How well do first-principles methods describe mitscherlichite (K2CuCl4·2H2O)?

Formation energy: measured: -1707.1 kJ/mol for K2CuCl4(H2O)2, or -1.361 eV/atom (formation enthalpy); -1697 kJ/mol for K2CuCl4(H2O)2, or -1.353 eV/atom (formation enthalpy, single crystal, 298.15 K) | calculated: r²SCAN+rVV10 -1.396 eV/atom
Volume: measured: 17.06 Å³/atom (diffraction) | calculated: r²SCAN+rVV10 16.17 Å³/atom
Curie-Weiss temperature: measured: 1.2 K | calculated: r²SCAN+U 3.1 K
Curie temperature: measured: 0.877 K; 0.88 K (ac bridge); 0.882 K (calorimetry) | calculated: r²SCAN+U 2.4 K
Density: measured: 2.418 g/cm³ (mitscherlichite, natural crystals, specific gravity); 2.416 g/cm³ (mitscherlichite, calculated from X-ray cell); 2.42 g/cm³ (mitscherlichite, specific gravity of mineral); 2.41 g/cm³ (mitscherlichite) | calculated: DFT (r2SCAN) 2.44 g/cm³; r²SCAN+rVV10 2.52 g/cm³